Relaxed structures from a DFT study of interstitial Mg in ZrSiO4 (I41/amd)

They can include metastable forms and reference structures, such as a clean host or a free molecule. Learned potentials proposed many of the starting structures, and made any amorphous part.

A periodic cell (MgO168Si42Zr42, charge +2), relaxed in r2SCAN:
253
Lattice="-13.2452 0 5.988 -6.6226 -13.2452 0 3.3113 3.3113 14.9701" pbc="T T T"
O -4.53 -8.284 0.334
Si -3.31 -4.953 0.745
O -6.739 -10.33 1.143
O -6.824 -12.785 1.184
O -9.921 -12.807 1.818
O -3.306 -6.169 1.82
O -3.315 -3.734 1.819
Si -6.77 -11.498 2.238
Si -6.625 -4.951 2.253
Zr -3.358 -1.653 2.259
O -1.216 -1.704 2.649
O -7.844 -8.271 2.677
O -5.403 -8.285 2.661
O -5.421 -1.645 2.678
O -12.032 -11.597 3.311
O -7.843 -4.954 3.328
O -5.404 -4.961 3.323
O -7.868 -11.51 3.387
Si -6.618 -8.281 3.741
Zr -3.314 -4.957 3.745
Si -6.641 -1.658 3.748
Zr -9.967 -11.577 3.753
Zr -9.934 -4.967 3.751
O -9.945 -9.498 4.166
O -9.939 -7.056 4.17
O -3.315 -7.05 4.167
O -9.997 -2.859 4.209
O -3.313 -2.867 4.161
O -3.295 -0.43 4.162
O -13.236 -9.511 4.81
O -6.582 -9.521 4.794
O -13.247 -7.078 4.809
O -6.621 -7.069 4.82
O -6.619 -2.875 4.822
O -6.639 -0.438 4.821
O -0.022 -0.407 4.792
Zr -13.216 -11.591 5.225
Si -9.936 -8.279 5.24
Zr -13.247 -5.02 5.217
Zr -6.617 -4.973 5.243
Si -3.292 -1.651 5.236
Zr -6.652 -11.587 5.282
Si -9.941 -1.627 5.26
O -15.313 -11.513 5.594
O -11.151 -11.6 5.669
O -8.718 -11.594 5.686
O -11.161 -4.984 5.67
O -8.715 -4.972 5.668
O -4.527 -4.965 5.664
O -2.088 -4.956 5.658
O -17.814 -11.715 5.921
O -15.336 -8.276 6.304
O -11.154 -8.286 6.315
O -8.71 -8.295 6.305
O -4.536 -8.266 6.317
O -8.716 -1.707 6.334
O -2.067 -1.661 6.299
O -4.512 -1.648 6.306
O -11.17 -1.489 6.354
Si -16.41 -11.499 6.744
Zr -13.244 -8.295 6.739
Zr -6.622 -8.271 6.741
Si -9.935 -5.005 6.731
Si -3.306 -4.966 6.736
Zr -13.418 -1.793 6.68
Zr -6.574 -1.665 6.725
Si -9.938 -11.601 6.752
O -13.249 -10.385 7.161
O -6.623 -10.376 7.159
O -13.248 -6.204 7.153
O -6.625 -6.186 7.162
O -13.226 -3.775 7.163
O -6.615 -3.747 7.164
O -6.638 0.428 7.164
O 0.007 0.439 7.159
Mg -11.59 0.156 7.48
O -9.941 -10.38 7.816
O -16.442 -10.331 7.839
O -9.928 -6.207 7.814
O -3.308 -6.185 7.811
O -9.951 -3.776 7.807
O -3.304 -3.746 7.807
O -3.309 0.423 7.814
O -9.734 0.459 7.798
Si -13.229 -11.599 8.239
Zr -9.934 -8.3 8.232
Zr -3.314 -8.272 8.236
Zr -16.55 -8.235 8.238
Si -13.241 -5.003 8.239
Si -6.619 -4.969 8.237
Zr -3.278 -1.663 8.238
Si -0.001 1.654 8.241
Zr -9.76 -1.793 8.291
O -12.008 -1.489 8.616
O -14.464 -8.272 8.659
O -12.025 -8.288 8.657
O -7.842 -8.284 8.655
O -5.402 -8.277 8.662
O -7.771 -1.683 8.674
O -5.36 -1.653 8.655
O -1.198 -1.657 8.65
O -18.612 -11.715 9.048
O -14.438 -11.585 9.332
O -12.013 -11.599 9.307
O -14.462 -4.968 9.303
O -12.015 -4.984 9.299
O -7.845 -4.957 9.303
O -5.401 -4.972 9.31
O -1.223 1.651 9.306
O 1.217 1.658 9.309
Si -13.243 -8.278 9.731
Si -6.624 -8.279 9.73
Zr -3.308 -4.964 9.729
Si 0.018 -1.655 9.727
Si -13.236 -1.626 9.71
Zr -3.31 1.644 9.738
Zr -16.489 -11.552 9.761
Zr -9.927 -5.02 9.75
Si -6.548 -1.658 9.753
O -9.896 -0.449 10.127
O -16.572 -9.488 10.165
O -9.936 -9.511 10.156
O -9.936 -7.077 10.156
O -3.287 -7.058 10.168
O -9.904 -2.887 10.16
O -3.297 -2.878 10.157
O -3.294 -0.441 10.159
O -13.248 -9.495 10.806
O -6.624 -9.497 10.804
O -13.243 -7.054 10.8
O -6.629 -7.059 10.803
O -13.181 -2.859 10.761
O -6.585 -2.877 10.813
O -6.593 -0.432 10.808
O 0.014 -0.437 10.8
Zr -13.227 -11.583 11.243
Si -16.564 -8.263 11.235
Si -9.943 -8.296 11.229
Si -3.293 -8.279 11.235
Zr -13.242 -4.967 11.221
Zr -6.615 -4.968 11.232
Si -3.3 -1.66 11.232
Si -9.914 -1.648 11.23
Zr -0.012 1.655 11.223
O -17.782 -11.595 11.602
O -11.147 -4.971 11.645
O -2.085 -4.956 11.647
O -15.348 -11.582 11.654
O -8.712 -4.978 11.65
O -4.526 -4.964 11.653
O -4.532 1.653 11.653
O -2.097 1.655 11.655
O 2.079 1.659 11.654
O -15.342 -8.271 12.301
O -11.162 -8.283 12.298
O -8.724 -8.284 12.299
O -4.527 -8.275 12.298
O -8.698 -1.651 12.3
O -4.52 -1.654 12.306
O -2.083 -1.658 12.305
O -11.145 -1.641 12.282
Si -16.581 -11.587 12.718
Zr -13.25 -8.272 12.721
Zr -6.648 -8.272 12.712
Si -9.931 -4.967 12.725
Si -3.304 -4.952 12.718
Zr -13.228 -1.66 12.718
Zr -6.606 -1.654 12.737
Zr -0.002 -1.661 12.72
Si -3.316 1.657 12.727
O -6.65 -10.366 13.146
O -13.245 -6.18 13.142
O -6.622 -6.184 13.149
O -13.238 -3.743 13.132
O -6.626 -3.744 13.15
O -0.034 0.433 13.141
O -13.256 -10.367 13.152
O -6.633 0.441 13.152
O -16.588 -10.367 13.788
O -9.95 -10.368 13.796
O -9.937 -6.185 13.796
O -3.297 -6.178 13.787
O -9.932 -3.741 13.788
O -3.306 -3.739 13.799
O -9.957 0.438 13.786
O -3.321 0.439 13.8
Zr -9.945 -8.277 14.216
Zr -3.384 -8.24 14.191
Si -13.242 -4.96 14.214
Si -6.626 -4.963 14.222
Zr -9.922 -1.655 14.22
Zr -3.307 -1.643 14.223
Si -6.641 1.66 14.225
Si -0.074 1.655 14.202
O -14.471 -8.279 14.64
O -12.03 -8.276 14.644
O -7.859 -8.279 14.644
O -5.434 -8.268 14.621
O -12.012 -1.655 14.636
O -1.216 -1.651 14.645
O -7.837 -1.644 14.653
O -5.399 -1.645 14.655
O -14.461 -4.96 15.288
O -12.025 -4.961 15.289
O -7.843 -4.964 15.295
O -5.405 -4.953 15.293
O 1.15 1.632 15.28
O -7.86 1.657 15.299
O -5.426 1.659 15.303
O -1.261 1.664 15.299
Si -13.252 -8.278 15.707
Si -6.644 -8.275 15.714
Zr -9.934 -4.966 15.712
Zr -3.319 -4.921 15.714
Si -6.619 -1.646 15.728
Zr -9.944 1.658 15.717
Zr -3.344 1.659 15.717
O -9.94 -9.501 16.136
O -9.931 -7.057 16.134
O -9.931 -2.874 16.138
O -3.312 -2.859 16.149
O -9.93 -0.431 16.145
O -3.315 -0.424 16.15
O -16.539 -9.499 16.153
O -13.257 -9.493 16.791
O -13.251 -7.064 16.79
O -6.622 -7.06 16.791
O -13.234 -2.875 16.787
O -6.62 -2.866 16.8
O -6.626 -0.429 16.809
Si -9.934 -8.278 17.197
Zr -13.248 -4.959 17.206
Zr -6.626 -4.958 17.213
Si -9.932 -1.657 17.211
Zr -6.639 1.654 17.223
O -11.161 -4.986 17.641
O -8.717 -4.972 17.633
O -4.554 1.649 17.654
O -8.721 1.67 17.657
O -15.337 -8.287 18.338
O -11.153 -8.283 18.264
O -11.151 -1.667 18.287
O -8.717 -1.66 18.292
Zr -13.221 -8.274 18.668
Si -9.935 -4.984 18.703
Si -9.95 1.663 18.711
O -13.244 -3.757 19.132
O -13.287 -6.211 19.157
O -6.598 2.904 19.16
O -9.96 0.424 19.78
O -9.97 2.862 19.814
Si -13.251 -4.97 20.209
O -12.018 -1.641 20.635

A periodic cell (MgO168Si42Zr42), relaxed in r2SCAN:
253
Lattice="-13.2452 0 5.988 -6.6226 -13.2452 0 3.3113 3.3113 14.9701" pbc="T T T"
O -4.522 -8.285 0.326
Si -3.387 -4.953 0.82
O -6.626 -12.809 1.166
O -6.608 -10.374 1.169
O -9.933 -12.795 1.823
O -3.362 -6.184 1.869
O -3.366 -3.729 1.878
Si -6.62 -11.592 2.241
Si -6.628 -4.97 2.27
Zr -3.318 -1.641 2.263
O -7.805 -8.312 2.684
O -5.378 -8.281 2.682
O -5.395 -1.648 2.689
O -1.237 -1.648 2.678
O -12.021 -11.588 3.318
O -7.837 -11.589 3.319
O -5.398 -4.964 3.335
O -7.8 -4.988 3.393
Zr -9.927 -11.577 3.737
Si -6.592 -8.286 3.757
Zr -9.874 -4.969 3.794
Zr -3.317 -4.959 3.771
Si -6.613 -1.642 3.758
O -9.914 -9.501 4.178
O -9.923 -7.065 4.191
O -3.299 -7.053 4.188
O -9.921 -2.88 4.193
O -3.313 -2.867 4.193
O -3.319 -0.423 4.176
O -13.275 -9.503 4.773
O -6.603 -9.504 4.829
O -13.188 -7.065 4.82
O -6.6 -7.069 4.832
O -6.627 -2.865 4.827
O -6.614 -0.424 4.832
O -0.01 -0.439 4.819
Zr -13.237 -11.582 5.24
Zr -6.618 -11.589 5.238
Zr -13.325 -4.951 5.182
Si -9.942 -1.656 5.248
Si -3.323 -1.642 5.248
Si -9.924 -8.288 5.254
Zr -6.609 -4.968 5.254
O -17.769 -11.585 5.656
O -15.332 -11.587 5.657
O -11.149 -11.579 5.665
O -8.706 -11.595 5.67
O -11.166 -4.969 5.674
O -8.713 -4.976 5.692
O -4.521 -4.961 5.682
O -2.077 -4.965 5.686
O -15.329 -8.259 6.305
O -11.148 -8.301 6.321
O -8.705 -8.283 6.325
O -4.517 -8.286 6.324
O -11.162 -1.647 6.316
O -8.721 -1.643 6.316
O -4.539 -1.645 6.324
O -2.102 -1.643 6.318
Si -16.552 -11.581 6.731
Si -9.93 -11.587 6.738
Zr -13.239 -8.257 6.735
Zr -6.611 -8.283 6.744
Si -9.959 -4.971 6.741
Si -3.3 -4.965 6.75
Zr -13.258 -1.661 6.733
Zr -6.637 -1.648 6.739
O -13.242 -10.357 7.149
O -6.616 -10.377 7.163
O -13.271 -6.187 7.161
O -6.614 -6.189 7.166
O -13.269 -3.734 7.169
O -6.623 -3.742 7.165
O -6.619 0.448 7.164
O 0.014 0.422 7.174
O -16.55 -10.361 7.803
O -9.925 -10.372 7.813
O -9.943 -6.192 7.817
O -3.305 -6.184 7.821
O -9.94 -3.748 7.809
O -3.305 -3.744 7.821
O -9.933 0.445 7.799
O -3.316 0.438 7.811
Si -13.241 -11.572 8.229
Zr -16.544 -8.27 8.243
Zr -9.929 -8.284 8.239
Zr -3.299 -8.283 8.24
Si -13.265 -4.962 8.224
Si -6.628 -4.965 8.231
Zr -9.956 -1.651 8.216
Zr -3.346 -1.647 8.24
Si 0.005 1.652 8.237
O -1.248 -1.635 8.648
O -14.459 -8.27 8.661
O -12.021 -8.267 8.661
O -7.834 -8.279 8.66
O -5.392 -8.281 8.662
O -12.043 -1.653 8.653
O -5.423 -1.652 8.654
O -7.864 -1.649 8.655
O -18.647 -11.59 9.301
O -14.464 -11.573 9.296
O -12.021 -11.572 9.302
O -14.477 -4.963 9.312
O -12.041 -4.968 9.299
O -7.849 -4.967 9.297
O -5.406 -4.965 9.302
O 1.224 1.647 9.307
O -1.217 1.661 9.306
Zr -16.555 -11.578 9.716
Si -13.24 -8.269 9.733
Si -6.615 -8.276 9.73
Zr -9.946 -4.972 9.711
Zr -3.329 -4.969 9.724
Si -13.258 -1.654 9.726
Si -6.646 -1.647 9.726
Si -0.068 -1.595 9.734
Zr -3.308 1.656 9.734
O -9.986 -2.879 10.125
O -9.988 -0.426 10.121
O -16.545 -9.49 10.156
O -9.927 -9.5 10.155
O -9.93 -7.061 10.156
O -3.301 -7.059 10.156
O -3.318 -2.877 10.162
O -3.328 -0.441 10.161
O -13.238 -9.486 10.806
O -6.615 -9.495 10.802
O -13.243 -7.052 10.812
O -6.616 -7.054 10.797
O -13.259 -2.871 10.806
O -6.634 -2.878 10.78
O -6.631 -0.418 10.781
O -0.063 -0.409 10.822
Zr -13.243 -11.58 11.223
Si -16.545 -8.277 11.237
Si -9.926 -8.281 11.226
Si -3.298 -8.283 11.226
Zr -13.247 -4.967 11.223
Zr -6.628 -4.961 11.218
Si -9.981 -1.651 11.178
Si -3.321 -1.658 11.242
Zr 0.005 1.668 11.235
O -17.778 -11.566 11.637
O -15.338 -11.58 11.633
O -11.159 -4.98 11.637
O -8.715 -4.97 11.631
O -4.532 -4.974 11.642
O 2.095 1.654 11.642
O -2.114 -4.969 11.653
O -4.525 1.663 11.65
O -2.091 1.652 11.655
O -8.75 -1.647 12.214
O -15.326 -8.273 12.311
O -11.143 -8.283 12.302
O -8.705 -8.284 12.297
O -4.52 -8.279 12.295
O -11.187 -1.657 12.279
O -4.546 -1.657 12.307
O -2.117 -1.665 12.318
Si -16.557 -11.568 12.703
Zr -13.237 -8.269 12.728
Zr -6.611 -8.264 12.719
Si -9.934 -4.979 12.694
Si -3.334 -4.965 12.736
Zr -13.277 -1.656 12.718
Zr -6.626 -1.647 12.707
Si -3.309 1.643 12.727
Zr -0.056 -1.582 12.873
O -6.607 -6.19 13.139
O -6.579 -3.765 13.113
O -6.598 0.466 13.118
O -13.259 -10.35 13.151
O -6.621 -10.338 13.156
O -13.201 -6.172 13.176
O -13.243 -3.73 13.163
O -0.029 0.488 13.179
O -16.539 -10.37 13.797
O -9.917 -10.375 13.791
O -9.907 -6.199 13.777
O -3.298 -6.192 13.791
O -9.938 -3.764 13.766
O -3.328 -3.748 13.806
O -9.956 0.443 13.752
O -3.324 0.433 13.811
Zr -9.932 -1.636 14.103
Zr -9.921 -8.314 14.21
Zr -3.307 -8.283 14.219
Si -6.562 -4.964 14.2
Si -13.213 -4.945 14.24
Si -6.607 1.664 14.213
Si -0.011 1.705 14.244
Zr -3.428 -1.655 14.26
O -7.829 -1.674 14.418
O -12.008 -8.28 14.649
O -7.839 -8.257 14.649
O -5.397 -8.272 14.643
O -14.451 -8.268 14.65
O -12.014 -1.691 14.736
O -5.494 -1.642 14.673
O -1.29 -1.636 14.712
O -14.445 -4.977 15.31
O -7.788 -4.953 15.266
O -5.357 -5.003 15.28
O -11.991 -4.889 15.328
O -7.825 1.605 15.288
O -5.381 1.716 15.274
O -1.229 1.688 15.312
O 1.208 1.683 15.31
Zr -9.82 -5.039 15.639
Si -13.23 -8.295 15.716
Si -6.615 -8.265 15.719
Zr -3.289 -4.969 15.729
Zr -9.928 1.634 15.709
Zr -3.316 1.648 15.733
Si -6.798 -1.625 15.8
O -16.533 -9.504 16.145
O -9.915 -9.493 16.134
O -9.7 -2.881 16.084
O -9.87 -0.457 16.071
O -9.942 -7.055 16.152
O -3.331 -2.88 16.17
O -3.338 -0.43 16.178
O -13.243 -9.5 16.794
O -13.217 -7.063 16.785
O -6.611 -7.048 16.79
O -13.234 -2.865 16.776
O -6.412 -2.926 16.81
Si -8.849 -1.556 16.77
O -6.31 -0.374 16.828
Mg -11.313 -2.859 17.046
Si -9.926 -8.289 17.218
Zr -13.336 -5.043 17.235
Zr -6.559 -4.942 17.227
Zr -6.587 1.626 17.218
O -8.691 -4.999 17.613
O -11.127 -4.768 17.629
O -8.704 1.598 17.634
O -4.511 1.714 17.653
O -15.321 -8.268 18.282
O -11.152 -8.286 18.28
O -8.717 -1.632 18.385
O -11.311 -1.67 18.469
Zr -13.238 -8.31 18.717
Si -9.886 -4.955 18.708
Si -9.93 1.642 18.702
O -13.226 -6.188 19.128
O -13.282 -3.758 19.123
O -6.628 2.872 19.145
O -9.955 0.455 19.804
O -9.92 2.88 19.761
Si -13.241 -4.961 20.209
O -12.088 -1.629 20.747

A periodic cell (MgO168Si42Zr42, charge -1, atomic moments summing to 0.8 μB), relaxed in r2SCAN:
253
Lattice="-13.2452 0 5.988 -6.6226 -13.2452 0 3.3113 3.3113 14.9701" pbc="T T T"
O -4.52 -8.277 0.332
Si -3.386 -4.949 0.808
O -6.631 -12.81 1.166
O -6.608 -10.374 1.169
O -9.934 -12.797 1.822
O -3.357 -6.179 1.862
O -3.365 -3.728 1.872
Si -6.622 -11.592 2.239
Si -6.628 -4.968 2.268
Zr -3.32 -1.64 2.26
O -7.804 -8.31 2.68
O -5.376 -8.278 2.685
O -5.394 -1.654 2.689
O -1.237 -1.648 2.676
O -12.02 -11.596 3.318
O -7.838 -11.589 3.317
O -5.396 -4.963 3.332
O -7.797 -4.984 3.393
Zr -9.93 -11.575 3.738
Si -6.594 -8.283 3.754
Zr -9.875 -4.967 3.789
Zr -3.316 -4.956 3.767
Si -6.614 -1.645 3.755
O -9.906 -9.503 4.18
O -9.915 -7.061 4.192
O -3.301 -7.05 4.185
O -9.923 -2.878 4.199
O -3.313 -2.866 4.191
O -3.32 -0.422 4.173
O -13.256 -9.509 4.784
O -6.606 -9.502 4.824
O -13.184 -7.076 4.819
O -6.602 -7.067 4.829
O -6.627 -2.866 4.826
O -6.611 -0.431 4.833
O -0.013 -0.435 4.815
Zr -13.245 -11.588 5.239
Zr -6.623 -11.588 5.235
Si -9.921 -8.285 5.25
Zr -13.33 -4.958 5.169
Si -9.942 -1.648 5.246
Si -3.324 -1.64 5.246
Zr -6.612 -4.965 5.254
O -17.776 -11.59 5.66
O -15.331 -11.589 5.662
O -11.153 -11.578 5.664
O -8.71 -11.593 5.671
O -11.17 -4.971 5.671
O -8.715 -4.973 5.691
O -4.523 -4.959 5.678
O -2.083 -4.964 5.684
O -15.329 -8.261 6.31
O -11.145 -8.298 6.317
O -8.704 -8.279 6.325
O -4.521 -8.283 6.317
O -11.164 -1.645 6.315
O -8.723 -1.64 6.317
O -4.541 -1.643 6.32
O -2.104 -1.641 6.315
Si -16.555 -11.58 6.727
Si -9.934 -11.585 6.737
Zr -13.24 -8.258 6.734
Zr -6.614 -8.277 6.741
Si -9.963 -4.97 6.737
Zr -13.26 -1.662 6.728
Zr -6.638 -1.646 6.741
Si -3.305 -4.961 6.751
O -13.243 -10.356 7.152
O -6.62 -10.369 7.157
O -13.276 -6.187 7.157
O -6.615 -6.184 7.165
O -13.27 -3.732 7.163
O -6.623 -3.74 7.164
O -6.621 0.447 7.164
O 0.01 0.435 7.168
O -16.554 -10.361 7.801
O -9.93 -10.367 7.809
O -9.946 -6.188 7.814
O -3.315 -6.184 7.815
O -9.946 -3.746 7.804
O -3.312 -3.737 7.815
O -9.936 0.447 7.798
O -3.322 0.441 7.811
Si -13.243 -11.572 8.229
Si -6.622 -11.582 8.234
Zr -16.545 -8.267 8.238
Zr -9.931 -8.278 8.236
Zr -3.302 -8.275 8.237
Si -13.267 -4.961 8.217
Si -6.628 -4.961 8.233
Zr -9.959 -1.65 8.216
Zr -3.349 -1.648 8.239
O -1.255 -1.607 8.638
O -14.461 -8.269 8.662
O -12.023 -8.265 8.659
O -7.838 -8.274 8.657
O -5.399 -8.278 8.657
O -12.046 -1.65 8.651
O -7.869 -1.645 8.653
O -5.427 -1.646 8.65
O -18.65 -11.59 9.299
O -14.467 -11.573 9.294
O -12.024 -11.569 9.301
O -14.477 -4.962 9.307
O -12.044 -4.967 9.293
O -7.855 -4.963 9.291
O -5.408 -4.96 9.303
O -1.224 1.675 9.298
O 1.222 1.664 9.301
Zr -16.557 -11.577 9.712
Zr -9.934 -11.586 9.733
Si -13.242 -8.267 9.732
Si -6.619 -8.269 9.728
Zr -9.948 -4.967 9.71
Zr -3.32 -4.964 9.743
Si -13.26 -1.653 9.727
Si -6.649 -1.643 9.722
Si -0.073 -1.563 9.727
O -3.315 -7.062 10.149
O -9.987 -2.874 10.122
O -9.989 -0.423 10.12
O -16.546 -9.489 10.154
O -9.931 -9.495 10.15
O -9.933 -7.058 10.155
O -3.332 -2.863 10.153
O -3.332 -0.432 10.161
O -13.24 -9.485 10.802
O -6.62 -9.485 10.8
O -13.246 -7.048 10.807
O -6.625 -7.049 10.795
O -13.262 -2.871 10.802
O -6.642 -2.87 10.777
O -6.634 -0.415 10.777
O -0.063 -0.369 10.806
Zr -13.245 -11.58 11.223
Si -16.547 -8.274 11.233
Si -9.929 -8.278 11.225
Si -3.307 -8.282 11.221
Zr -13.248 -4.962 11.223
Zr -6.634 -4.955 11.216
Si -3.327 -1.652 11.24
Si -9.983 -1.648 11.178
Zr 0.002 1.683 11.236
O -17.781 -11.561 11.634
O -15.342 -11.578 11.629
O -11.163 -4.975 11.631
O -8.725 -4.963 11.626
O -2.164 -4.958 11.64
O -4.529 1.667 11.648
O 2.093 1.664 11.639
O -4.566 -4.971 11.654
O -2.094 1.66 11.651
O -8.751 -1.641 12.212
O -15.328 -8.269 12.304
O -11.149 -8.282 12.296
O -8.708 -8.283 12.293
O -4.529 -8.277 12.29
O -11.191 -1.652 12.273
O -4.552 -1.654 12.305
O -2.126 -1.653 12.318
Si -16.559 -11.566 12.7
Zr -13.238 -8.267 12.729
Zr -6.617 -8.258 12.721
Si -9.94 -4.974 12.697
Si -3.352 -4.962 12.732
Zr -13.275 -1.653 12.717
Zr -6.631 -1.647 12.71
Si -3.312 1.65 12.725
Zr -0.055 -1.591 12.851
O -13.263 -10.353 13.145
O -6.619 -6.187 13.141
O -6.585 -3.759 13.11
O -6.601 0.466 13.112
O -6.623 -10.336 13.158
O -13.202 -6.169 13.168
O -13.247 -3.729 13.157
O -0.026 0.486 13.174
O -9.962 0.445 13.746
O -16.542 -10.363 13.789
O -9.918 -10.371 13.789
O -9.912 -6.203 13.764
O -3.307 -6.188 13.794
O -9.948 -3.752 13.756
O -3.339 -3.746 13.809
O -3.327 0.436 13.805
Zr -9.94 -1.639 14.109
Zr -9.926 -8.302 14.217
Zr -3.307 -8.279 14.214
Si -6.565 -4.957 14.201
Si -13.222 -4.944 14.242
Si -6.611 1.662 14.21
Si -0.013 1.702 14.24
Zr -3.431 -1.656 14.256
O -7.835 -1.667 14.417
O -14.456 -8.28 14.641
O -12.018 -8.296 14.641
O -7.838 -8.263 14.647
O -5.398 -8.27 14.644
O -12.03 -1.665 14.714
O -5.496 -1.639 14.672
O -1.291 -1.632 14.705
O -14.471 -4.979 15.282
O -5.348 -5 15.271
O -12.004 -4.886 15.325
O -7.768 -4.933 15.279
O -7.828 1.602 15.284
O -5.383 1.709 15.268
O -1.23 1.684 15.31
O 1.206 1.683 15.308
Si -13.238 -8.312 15.716
Si -6.616 -8.264 15.719
Zr -9.83 -5.036 15.653
Zr -3.291 -4.967 15.725
Zr -9.928 1.639 15.701
Zr -3.32 1.648 15.726
Si -6.806 -1.619 15.8
O -16.538 -9.503 16.139
O -9.916 -9.512 16.138
O -9.94 -7.089 16.141
O -9.72 -2.847 16.085
O -9.87 -0.432 16.07
O -3.33 -2.878 16.17
O -3.338 -0.43 16.176
O -13.248 -9.531 16.78
O -13.233 -7.114 16.798
O -6.608 -7.051 16.793
O -6.408 -2.913 16.813
O -13.264 -2.806 16.777
Si -8.864 -1.545 16.769
O -6.306 -0.371 16.826
Mg -11.345 -2.931 17.042
Si -9.928 -8.302 17.216
Zr -13.327 -5.029 17.229
Zr -6.561 -4.934 17.21
Zr -6.588 1.626 17.223
O -8.656 -5.002 17.632
O -11.088 -4.818 17.622
O -8.706 1.601 17.634
O -4.511 1.708 17.652
O -15.338 -8.28 18.284
O -11.146 -8.304 18.287
O -11.307 -1.697 18.448
O -8.718 -1.623 18.384
Zr -13.243 -8.291 18.7
Si -9.865 -4.97 18.707
Si -9.933 1.645 18.699
O -13.274 -3.745 19.143
O -6.629 2.875 19.142
O -13.238 -6.202 19.156
O -9.963 0.453 19.797
O -9.927 2.878 19.764
Si -13.241 -4.963 20.208
O -12.087 -1.62 20.736
